Calculated properties

LDA gives ordered GeS0.25Te0.75 (space group #6) (+3% biaxial strain in the (010) plane) a computed energy gap of 0.00 eV.
AM05 gives ordered Ga0.5Al0.5Sb (space group #115) a cell volume per atom of 29.3 Å3/atom.
PBEsol predicts that GaAl6Sb7 (space group I-4m2) (+1% biaxial strain in the (001) plane) has a lattice parameter a of 4.406 Å, a cell length c of 42.59 Å, a volumetric mass density of 4.354 g cm⁻³, a mean nearest-neighbor separation of 2.676 Å, a shortest Sb–neighbor distance in the first coordination shell of 2.667 Å and a d_max from Sb to its first coordination shell of 2.679 Å.
PBEsol predicts that ordered TiSi0.25Ge0.75 (space group #8) has an average distance from the Ti site to its 10 nearest neighbors of 2.839 Å.
AM05 gives ZrVN2 (space group P4/mmm) (remark: doubtful) a net magnetization of 0.12 μ_B/atom.
PET-MAD-S 1.6 (machine-learned potential) gives PbCd2SSe2 (space group #164) (+2.4% biaxial strain in the (0001) plane) (remark: without LO-TO splitting) an ω_max(Γ) of 210 cm^-1.
Experiment gives SrAgAs (P63/mmc) a volume of 24.55 Å³/atom (diffraction). LDA gives SrAgAs (space group #194) a cell volume per atom of 23.3 Å3/atom.
PBEsol gives anatase TiO2 (space group #141) (-2% biaxial strain in the (110) plane) an out-of-plane strain ε_⊥ for the (110) orientation of 2.190 %.
rev-vdW-DF2 gives Sn8C7Ge (space group #156) (+1.6% biaxial strain in the (0001) plane, other dimensions held) a mean nearest-neighbor separation of 2.239 Å, a shortest C–neighbor distance in the first coordination shell of 2.206 Å and a d_max from C to its first coordination shell of 2.247 Å.
PBEsol predicts that dhcp Al has an elastic stiffness c13 of 59.43 GPa, an elastic stiffness c33 of 122.8 GPa and an elastic stiffness c44 of 27.13 GPa.
In experiments on BN (graphite-like, P63/mmc) at ambient pressure, the density is 2.25 g/cm³ (crystal specific gravity). In experiments on BN (hexagonal (h-BN), P63/mmc) at ambient pressure, a = 2.504, c = 6.666 Å. r2SCAN+rVV10 gives h-BN (space group #194) (at 1.5 GPa) a lattice parameter a of 2.498 Å, a cell length c of 6.335 Å, a volumetric mass density of 2.408 g cm⁻³, a mean nearest-neighbor separation of 1.442 Å, a shortest N–neighbor distance in the first coordination shell of 1.442 Å and a d_max from N to its first coordination shell of 1.442 Å.
PBE predicts that Sm2Fe4NiB4 (space group #12) has a cell volume per atom of 12.4 Å3/atom.
PBE gives Cr2MnP3 (space group P-3m1) a density of states within about 0.4 eV of the Fermi energy of 0.665 states/eV per atom, a near-E_F spin polarization of 8.14 % and a largest local magnetic moment (spin contribution) of 1.411 Bohr magnetons.
BKS (force field) gives orthorhombic tridymite (SiO2) (space group #20) (-1% biaxial strain in the (001) plane) a softest optical mode frequency at q = 0 (negative if unstable) of 42.20 cm^-1.
PBEsol0 predicts that Ba2LaNbO6 (space group #12) has a computed minimum direct energy gap of 5.419 eV.
PET-OMAD-S (machine-learned potential) gives wurtzite InP (space group #186) a softest optical mode frequency at q = 0 (negative if unstable) of 52.67 cm^-1.
CHGNet 0.3.0+D3(BJ) (machine-learned potential) predicts that BiTaTe4 (space group #31) (+0.8% biaxial strain in the (001) plane) has a strain energy per atom of 0.284 meV atom⁻¹ and a half-trace of the in-plane stress tensor (compression negative) of 0.166 GPa.
PET-OMat-S (machine-learned potential) predicts that GdFeGa2 (space group Cmmm) has a formation energy per atom of -0.41 eV/atom.
PBE gives ordered Hf0.75Ti0.25S2 (space group #115) a volumetric mass density of 5.830 g cm⁻³, a mean nearest-neighbor separation of 2.503 Å, a lattice parameter a of 4.339 Å, a cell length c of 12.70 Å and an average distance from the Ti site to its 4 nearest neighbors of 2.466 Å.
Experimentally, Ta2O5 (phase not stated) has a formation enthalpy of -2090 kJ/mol (298 K). PBEsol predicts that Ta2O5 (space group #12) (started as C2) has a formation energy per atom of -2.77 eV/atom.
PBEsol gives Be2ZnCd3Se6 (space group #1) a m_e* of 0.12 m_e.
MACE-MPA-0 (machine-learned potential) predicts that ordered Sc0.8In0.2N (space group #166) has a G_VRH of 127.4 GPa, a Hill Young's modulus E_H of 310.3 GPa, an elastic stiffness c11 of 391.4 GPa, an elastic stiffness c12 of 104.0 GPa, an elastic stiffness c13 of 82.13 GPa and an elastic stiffness c33 of 337.4 GPa.
LDA gives an isolated sheet of SnO (+1.5% uniaxial strain along a shortest lattice vector) an E_vac − E_CBM of 2.74 eV.
PBE predicts that YScGa4N6 (space group #8) has an average distance from the Sc site to its 4 nearest neighbors of 2.124 Å.
When Co (fcc, Fm-3m) is measured, a = 3.552 Å (298 K, metastable phase). When Co (α, fcc, Fm-3m) is measured, the density is 8.7 g/cm³ (high-temperature phase). PBE predicts that face-centered cubic Co (no spin) has a lattice parameter a of 3.461 Å, a volumetric mass density of 9.444 g cm⁻³ and a mean nearest-neighbor separation of 2.447 Å.
PBEsol predicts that MnVSb2Br2 (space group Pm) has a formation energy per atom of -0.22 eV/atom.
HSE06@PBE predicts that CdHgZnSe3 (space group Imm2) has a computed minimum direct energy gap of 0.972 eV.
PBEsol predicts that Ta3NbO10 (space group Pmm2) (-1% biaxial strain in the (100) plane) has a cell volume per atom of 12.1 Å3/atom.
PBEsol predicts that NiSn3P4 (space group #121) has a volumetric mass density of 4.941 g cm⁻³, a mean nearest-neighbor separation of 2.310 Å, a lattice parameter a of 5.650 Å, a cell length c of 11.34 Å and an average distance from the Sn site to its 4 nearest neighbors of 2.561 Å.
Measurements on unstrained CaTiO3 (I4/mcm) find a volume of 11.76 Å³/atom (298 K, diffraction). PBEsol predicts that tetragonal CaTiO3 (space group #140) (+1.5% uniaxial strain along [100]) has a cell volume per atom of 11.2 Å3/atom.
In the lab, AlAs (F-43m) shows an electronic permittivity of 8.16. PBE predicts that AlAs has an ε_∞ (isotropic average) of 9.588.
PBE gives tetragonal BaFe2As2 (+1% uniaxial strain along [110]) (remark: doubtful) a density of states within about 0.2 eV of the Fermi energy of 0.626 states/eV per atom, a strain energy per atom of 0.698 meV atom⁻¹ and a uniaxial normal stress (compression negative) of 1.224 GPa.